[HSE06@PBE] In2S3 [R-3m, rhombohedral], on the lattice of Sb2S3: calculated E_g = 1.4 eV [experiment: unstrained In2S3 (I41/amd): band gap 2.12 eV (powder, optical characterisation)]
[DFT (r2SCAN)] YSc4InN6 [Cm, monoclinic], +1% biaxial strain in the (100) plane: mean atomic volume = 12 Å3/atom
[DFT (PBE)] MnI2 [C2/m, monoclinic], -0.8% uniaxial strain along [010]: calculated E_g = 1.2 eV [experiment: MnI2 (P-3m1): band gap 4.4 eV (film, 1 layer, scanning tunnelling microscopy and spectroscopy)]
[DFT (PBE)] 2H-GaSb: mean atomic volume = 30 Å3/atom